With GGA-PBEsol, we obtain for B1 AlN a formation enthalpy of -1.42 eV/atom. As measured, AlN (P63mc) has a formation enthalpy of -318 kJ/mol (298 K, Kubaschewski thermochemical tables).
With PBE+D3, we obtain for CaGa4O7 [C2/c] an effective mass of electrons of 0.35 m_e.
With GGA-PBEsol, we obtain for HfZr3Si4Se4 [I4mm] an atomic volume of 18.0 Å³ per atom.
With r²SCAN, we obtain for ScBP2 [P-3m1] (at 7.5 GPa) an atomic volume of 14.2 Å³ per atom.
Calculations on YAl3O6 [R3] (ε = -3.6% along [0001], all other strain components zero) with HSE06@PBE yield a calculated Eg (direct) of 6.935 eV.
Calculations on cubic GeTiO3 with GW (G0W0@PBEsol) yield a calculated E_gap of 3.24 eV.
With GGA-PBEsol, we obtain for Mn6GaSn [P-6m2] (-1.6% uniaxial strain parallel to [0001]) an atomic volume of 12.2 Å³ per atom.
With PBE+U, we obtain for Na2CoMnO4 [P2/c] a formation enthalpy of -1.78 eV/atom.
Calculations on CsMn2P2 [I4/mmm] (spin-polarized, FM) with GGA-PBEsol yield a net magnetic moment μ of 0.71 Bohr magnetons per atom.
With PET-OMat-S (machine-learned potential), we obtain for Mn2NiAuBi2 [R3m] an elastic tensor component C44 of 24.46 GPa.
Calculations on NaMnAs [P4/nmm] (+2.4% biaxial strain in the (110) plane, other dimensions held) with TASK yield a largest local spin magnetic moment μ_spin of 4.061 μB. Experiment gives unstrained NaMnAs (P4/nmm) an ordered moment of 4.01 μB (for Mn, at 14 K, by neutron diffraction).
Calculations on Co2AgCu [P2/m] ((001) plane strained biaxially by +0.75%) with EAM (force field) yield a strain-induced change in total energy of 1.115 meV per atom and an average of the two in-plane principal stresses (tension taken as positive) of 1.791 GPa.
With GGA-PBE, we obtain for Ni2Ge [Pnma] (ε_biax = -3% in the (100) plane, all other strains zero) a calculated E_gap of 0.00 eV.
Calculations on Ni2HgSi [P4/mmm] with GGA-PBE yield a formation enthalpy of -0.19 eV/atom.
With r²SCAN, we obtain for In4TeSe2S [Fmm2] ((001) plane strained biaxially by -1%) (remark: doubtful: the gap is so narrow that the bands may be crossed or inverted) a calculated E_gap of 0.12 eV.
With DFT-LDA, we obtain for Sc2GaAlO6 [R3] a reciprocal of the direction-averaged inverse hole effective mass of 1.585 m_e.
Calculations on BaPbZr2O6 [I4mm] with MACE-MPA-0 (machine-learned potential) yield an atomic volume of 15.3 Å³ per atom.
Calculations on InBr [Cmcm] (on the lattice of InI) with DFT-LDA (remark: without LO-TO splitting) yield a highest Γ-point phonon frequency of 95 1/cm.
Calculations on MgGeN2 [P3m1] with GGA-PBE yield a lowest zone-center optical phonon frequency (negative if imaginary) of 157.2 1/cm.
With GGA-PBE, we obtain for an isolated sheet of ZnCdP2S6 (+1% equibiaxial in-plane strain) an effective mass of electrons of 0.25 m_e.
Calculations on wurtzite ZnO [P63mc] ((11-20) plane strained biaxially by +3%) with GGA-PBE yield a calculated E_gap of 0.54 eV. As measured, unstrained ZnO (P63mc) has a band gap of 3.4 eV.
With MACE-MPA-0 (machine-learned potential), we obtain for Ge6SSe2Te3 [C2] a formation enthalpy of -0.15 eV/atom.
Calculations on Mo3ReS8 [P-6m2] (ε_biax = +2% in the (0001) plane, all other strains zero) with PBE+D3(BJ) yield a net magnetic moment μ of 0.04 Bohr magnetons per atom.
Calculations on Ru3Cu2 [P-3m1] with GGA-PBEsol yield a calculated E_gap of 0.00 eV.
Calculations on PbFeO2 [P4/mmm] with revPBE (remark: doubtful: it includes the strain energy of another functional's geometry) yield a formation enthalpy of -0.84 eV/atom.
With GGA-PBE, we obtain for an isolated sheet of GaN an ionization energy of 5.30 eV.
With CHGNet 0.3.0+D3(BJ) (machine-learned potential), we obtain for perovskite BaZrS3 [Pnma] an atomic volume of 24.6 Å³ per atom.
With rev-vdW-DF2, we obtain for OsRuB4 [Pmm2] a near-Fermi-level density of states (DOS, window half-width ≈ 0.2 eV) of 0.215 states/eV per atom.
With GFN1-xTB (tight binding), we obtain for TaMo3S8 [Imm2] (ε = +1% along [010], all other strain components zero) a near-Fermi-level density of states (DOS, window half-width ≈ 0.4 eV) of 0.320 states/eV per atom.
Calculations on MoReSe4 [P-6m2] with rev-vdW-DF2 yield a mass density of 8.166 g cm⁻³, a mean NN distance of 2.537 angstrom, a length of lattice vector a of 3.305 angstrom, a unit cell dimension c of 12.85 angstrom and a Se-site bond length averaged over the 3 nearest neighbours of 2.537 angstrom.
With vdW-DF-cx, we obtain for MnFeNi [Imm2] (+2.4% biaxial strain in the (001) plane, other dimensions held) (remark: doubtful: the average over energy may be far from the value at the Fermi level itself, and can even change the other way) a near-Fermi-level density of states (DOS, window half-width ≈ 0.2 eV) of 1.528 states/eV per atom.
Calculations on VMoCo2Si2 [P-4m2] with SevenNet-l3i5 (machine-learned potential) yield an atomic volume of 13.8 Å³ per atom.